First-principles data

compound, symmetry, system, method, remark, result, experimental value
Th2Mn3Co, P63/mmc, -, r²SCAN, -, E_f -0.04 eV/atom, -
Zn3O2, Cm, -, r²SCAN, -, E_f -1.28 eV/atom, -
CdZnSn2Sb4, I-4, -, r2SCAN+rVV10, without spin-orbit coupling, theoretical VBM–CBM gap 0.06 eV, -
Mn3Sn, Pmmn, -, r2SCAN+rVV10, -, E_f -0.07 eV/atom, -
InGeSb, P3, -, r2SCAN+rVV10, -, E_f -0.09 eV/atom, -
InGa2Ge3, P6/mmm, -, r²SCAN, -, volumetric mass density 6.57 g/cm³; decomposition energy (negative if stable) 245 meV/atom; E_coh 3.04 eV/atom; total density of states (TDOS) at E_F 0.41 per eV per atom, -
KFe2OF5, P4/mmm, (110) surface, r2SCAN+U, -, γ_surf 0.67 J m⁻², -
CdMn2UO6, R3, -, r2SCAN+U+rVV10, -, max. atomic moment 4.11 μB; magnetization 0.00 T; energy by which FM order is favored over the best competing order -25 meV per magnetic atom, -
P2O5, P21/m, -, r2SCAN+rVV10, -, volumetric mass density 2.89 g/cm³; decomposition energy (negative if stable) 31 meV/atom; E_coh 5.18 eV/atom, "P4O10 (H-form, R3c): density = 2.3 g/cm³; P4O10 (amorphous): cohesive energy = 1626.8 kcal/mol (298 K, thermochemical)"
Ti3BO, Cmcm, -, PBEsol, -, cell volume per atom 11.2 Å³ per atom, -
LiBiS2, R-3m, -, r2SCAN+rVV10, -, cell volume per atom 21.2 Å³ per atom, -
Ca3(BO3)2, R-3c, -, r²SCAN, -, magnetization M 0.00 μ_B/atom, -
LaRhAl4Si2, P4/mmm, -, r²SCAN, -, magnetization M 0.00 μ_B/atom, -
KTi(CN2)2, P-3m1, -, r²SCAN, -, volumetric mass density 2.66 g/cm³; decomposition energy (negative if stable) 161 meV/atom; E_coh 5.52 eV/atom, -
KCuTe3, P21/m, -, r2SCAN+rVV10, -, cell volume per atom 33.4 Å³ per atom, -
MnZrF8, C2, -, r2SCAN+U, -, shear modulus μ 13 GPa; Young's modulus E 35 GPa, -
VO2(B), C2/m, -, r²SCAN, -, cell volume per atom 11.3 Å³ per atom, volume = 11.42 Å³/atom (diffraction)
Sn2VO4, P42/mbc, -, r²SCAN, -, max. atomic moment 0.83 μB; magnetization 0.00 T; energy by which FM order is favored over the best competing order -12 meV per magnetic atom, -
Hf2N2S, Immm, -, HSE06, -, magnetization M 0.00 μ_B/atom, -
Fe2As, Pmmn, -, r2SCAN+rVV10, -, cell volume per atom 13.6 Å³ per atom, Fe2As (P4/nmm): volume = 13.10 Å³/atom (diffraction)
ScCoNiSn, F-43m, -, PBEsol, -, shear modulus μ 64 GPa; Young's modulus E 166 GPa, -
Mn3CoSi4, R3, "double counting: fixed, bands: r2scan, kelvin: 600", r2SCAN+DMFT at 600 K with a fixed double counting, -, "proportion of states on the magnetic ions at the poorer edge of the DMFT band gap, defined as 0 if the gap is absent or set by a broad band 0.00 %", -
HfCo3, R-3m, -, r²SCAN, -, cell volume per atom 13.1 Å³ per atom, -
Sr2Cu3Co2N3, Pmmm, -, r²SCAN, -, cell volume per atom 15.8 Å³ per atom, -